Computed values

r²SCAN run on C2 La1 Na1 O6 (space group Pmc2_1, No. 26), boron dopant on a carbon site (B_C) (site 1 of 2), site fraction 1/8 finished: unit cell dimension a = 5.141 Å, cell parameter along the b axis = 6.505 Å, unit cell dimension c = 7.219 Å, average distance from the dopant site to its 3 nearest neighbors = 1.375 Å, change in average atomic volume = 0.871 %
r2SCAN+D3(BJ)-ATM run on tin monoxide (SnO) (space group P2_12_12_1, No. 19), (0 1 0) surface, 13.6 Å thick film finished: theoretical smallest direct gap = 1.367 eV [measured: bulk SnO (P4/nmm): smallest direct gap 2.5 eV]
GGA-PBEsol run on Ca1 Cu1 La1 Ni1 (space group Amm2, No. 38), (1 1 0) surface, 4.3 Å thick film finished: electronic DOS in a window of about ±0.2 eV centered on the Fermi energy = 1.016 states/eV per atom
GGA-PBEsol run on Au5 Ge1 Zn4 (space group P4/mmm, No. 123) (remark: without LO-TO splitting) finished: highest optical phonon frequency at Γ = 164 cm-1
r2SCAN+SOC run on Cu1 Pd14 Ta1 (space group P4/mmm, No. 123), neutral palladium-site vacancy (V_Pd) (site 3 of 5), 32 atoms per supercell, pure elements as reference (remark: doubtful: it includes the strain energy of another functional's geometry) finished: E_form = 1.52 eV
HSE run on H1 I1 O1 Pb1, phosphorus dopant on an oxygen site (P_O) in a sheet, 25% P substitution (remark: doubtful: the run may have ended in a false, metastable or unconverged electronic or spin state) finished: theoretical max. energy gap near EF = 1.463 eV, theoretical gap between the highest occupied and lowest unoccupied levels = 0.000 eV, total magnetization of the cell = 0.000 Bohr magnetons, largest on-site spin moment = 0.000 Bohr magnetons
MACE-MPA-0 (machine-learned potential) run on Ba1 Ca2 Mg2 Sn2 (space group R-3m, No. 166) finished: enthalpy of formation = -0.45 eV per atom
HSE run on Li2CO3 (space group P63/mcm) finished: theoretical max. energy gap near EF = 5.818 eV, theoretical gap between the highest occupied and lowest unoccupied levels = 5.818 eV [measured: Li2CO3 (C2/c): optical gap 7.5 eV (roughly, between 7.1 and 7.6 eV by the onset's assumed shape, at 295 K, by reflection electron energy loss spectroscopy)]